MnS₆F₂ (C2/m), -3.6% (010) biaxial strain | r2SCAN+rVV10 | lattice parameter a: 8.615 Å | lattice constant b: 10.83 Å | c-axis length: 3.417 Å | theoretical density: 2.971 g/cm3 | ⟨d_NN⟩: 2.077 Å | shortest bond length from Mn to its first coordination sphere: 2.129 Å
Hg₃Zn₅S₆Se₂ (P3m1), +0.8% (0001) biaxial strain | r²SCAN | strain-induced change in total energy: 0.910 meV per atom | mean in-plane stress (negative in compression): 0.856 GPa
bismuthinite (Bi₂S₃) (Pnma), uniaxially strained by -1% along [001] | r2SCAN+D3(BJ) | lattice parameter a: 11.39 Å | lattice constant b: 3.991 Å | c-axis length: 10.96 Å | theoretical density: 6.856 g/cm3 | ⟨d_NN⟩: 2.658 Å | shortest bond length from Bi to its first coordination sphere: 2.611 Å [experiment: Bi2S3 (Pnma): a = 11.322 Å (powder X-ray diffraction, on the paper's own axes); unstrained Bi2S3 (bismuthinite, stibnite type, Pnma): density = 6.8081 g/cm³ (299 K, X-ray diffraction)]
BaAg₂GeSe₂Te₂ (Fmm2) | LDA | density of states N(E) averaged over approximately E_F ± 0.2 eV: 0.018 states/eV per atom